First-principles data

Task: estimate the DFT (PBE) result for LuIn3 (111) in Pm-3m, cubic (10.3 Å slab) (remark: doubtful: it includes the strain energy of another functional's geometry).
Answer: specific surface energy 0.55 J/m2

Q: What does DFT (r2SCAN) give for ordered NiAs0.5Sb0.5 (11-20) in P-6m2, hexagonal (9.4 Å slab)?
A: The WF is 4.81 eV.

Q: What does DFT (PBE) give for the point defect S(As) in Al3N2As in Cm, monoclinic (substitution level 1/5)?
A: The density of states N(E) averaged over approximately EF ± 0.4 eV is 0.089 states/eV per atom.

Task: estimate the DFT (PBE) result for a neutral Si vacancy (site 1 of 4) in Pt8Ge3Si5 in Pm (32-atom cell, from the pure elements).
Answer: E_f 1.08 eV

Task: estimate the DFT (PBEsol) result for the point defect Sn(Ti)⁰ in TiSnS3Se in P3m1, trigonal (periodic cell with 24 atoms).
Answer: computed ε(lowest unoccupied) − ε(highest occupied) 0.000 eV

Experimentally, Co2MnGa (Fm-3m) has an ordered moment of 3 μB (L21, for Mn).
Task: estimate the DFT (LDA) result for Heusler Co2MnGa.
Answer: density of states N(E) averaged over approximately EF ± 0.4 eV 0.742 states/eV per atom, spin polarization near the Fermi level 61.01 % and max. atomic spin moment ms 2.540 μ_B

Task: estimate the MS2 result for the point defect V(Al)⁰ (site 1 of 3) in ordered In0.5Al0.5N in P3m1, trigonal (periodic cell with 36 atoms) (remark: doubtful: the moment doesn't fit the electron count, so bands are partly filled on this k-mesh).
Answer: total spin moment per cell 2.699 μ_B and max. atomic spin moment ms 0.232 μ_B

Task: estimate the DFT (PBEsol) result for ordered In0.5Ga0.5As0.75Sb0.25 in Amm2, orthorhombic.
Answer: formation energy per atom -0.18 eV atom⁻¹

Q: What does mBJ give for LuAlO3 in R3c, rhombohedral (remark: doubtful)?
A: The hole conductivity effective mass (directional harmonic mean) is 2.078 m_0.

Q: What does DFT (PBEsol) give for In6P3SbAs2 (10-10) in P31m, trigonal (19.2 Å slab)?
A: The VBM depth below vacuum is 4.80 eV.

Q: What does DFT (r2SCAN) give for alpha-Co2Si (100) (7.2 Å slab) (remark: doubtful: it includes the strain energy of another functional's geometry)?
A: The specific surface energy is 2.36 J/m2.

Q: What does GW (G0W0 from PBE) give for ordered MgSn0.5Ge0.5O3 in R3, rhombohedral?
A: The computed bandgap is 4.17 eV.

Q: What does PET-OMat-S (machine-learned potential) give for β-Sn3N4?
A: The lowest Γ-point phonon frequency excluding acoustic modes (imaginary reported as negative) is -146.7 1/cm.

Q: What does HSE06@PBE give for Ga3P2N in Cc?
A: The computed bandgap is 1.74 eV.

Q: What does DFT (PBE) give for TaWN2 in Pmm2?
A: The density of states N(E) averaged over approximately EF ± 0.4 eV is 0.397 states/eV per atom.

Q: What does revPBE give for AuCu3-type LaPb3?
A: The density of states N(E) averaged over approximately EF ± 0.4 eV is 0.642 states/eV per atom.

Q: What does DFT (PBEsol) give for the point defect Ga(In)⁰ in ordered CdIn1.5Ga0.5O4 in R-3m, rhombohedral (vs. pure elements, 28 atoms/cell)?
A: The E_f is -0.58 eV.

Q: What does r2SCAN+D3(BJ) give for Nb2SeS3Br4 in Cm, monoclinic?
A: The volume per atom is 24.6 Å³/atom.

Experimentally, Li2AgGe (R-3m) has a volume of 15.20 Å³/atom (150 K, diffraction).
Q: What does DFT (PBE) give for Li2AgGe in R-3m, rhombohedral?
A: The volume per atom is 15.6 Å³/atom.

Q: What does DFT (LDA) give for a sheet of WSTe in R3m (4 layers) (remark: doubtful)?
A: The WF is 3.22 eV.

Q: What does DFT (r2SCAN) give for rock salt AgCl (001) in Fm-3m, cubic (5.5 Å slab)?
A: The average nearest-neighbor distance is 2.710 Å, the film thickness (nucleus to nucleus) is 3.027 Å and the shortest interatomic distance d_min is 2.710 Å.

Task: estimate the HSE03 result for a nanosheet of Bi3SbTe6 in Cm, monoclinic (2L).
Answer: VBM depth below vacuum 5.09 eV

Task: estimate the DFT (PBEsol) result for SnMgO2 (010) in P21/m, monoclinic (5.3 Å slab).
Answer: VBM depth below vacuum 4.52 eV

Task: estimate the SCAN result for a sheet of BP in P63/mmc (2 layers).
Answer: E_vac − E_CBM 4.64 eV

Task: estimate the DFT (LDA) result for a neutral Li interstitial in 1T-TiSe2 in P-3m1 (27-atom cell).
Answer: density of states N(E) averaged over approximately EF ± 0.4 eV 0.368 states/eV per atom

Q: What does DFT (PBE) give for ZrMoP2 in P-6m2 (remark: doubtful)?
A: The density of states N(E) averaged over approximately EF ± 0.2 eV is 0.190 states/eV per atom.

Task: estimate the PBE+D3(BJ) result for the point defect V(S)⁰ (next to 3 W) in ordered W0.5Mo0.5S2 in P-6m2, hexagonal (periodic cell with 24 atoms).
Answer: average outward displacement of the defect's nearest neighbors -0.043 Å and largest displacement of a host atom 0.051 Å

Task: estimate the PET-OMat-S (machine-learned potential) result for Si substituting for Al in Al2PSb in P-4m2 (1 in 16).
Answer: substitutional energy 1.13 eV

Q: What does HSE06@PBE give for Li4C2PN3 (110) in Amm2, orthorhombic (8.0 Å slab)?
A: The E_vac − E_CBM is 1.52 eV.

Experimentally, SnS (Pnma) has an ionisation energy of 4.71 eV (single crystal, 300 K, XPS).
Task: estimate the PBE+rVV10L result for alpha-SnS (010) in Pnma, orthorhombic (4.0 Å slab).
Answer: VBM depth below vacuum 5.06 eV

Q: What does DFT (r2SCAN) give for NbMoSi3C5 in Cm?
A: The volume per atom is 11.6 Å³/atom.

Task: estimate the HSEsol result for ordered AlAs0.5Sb0.5 (11-20) in P3m1, trigonal (6.3 Å slab).
Answer: computed bandgap 1.18 eV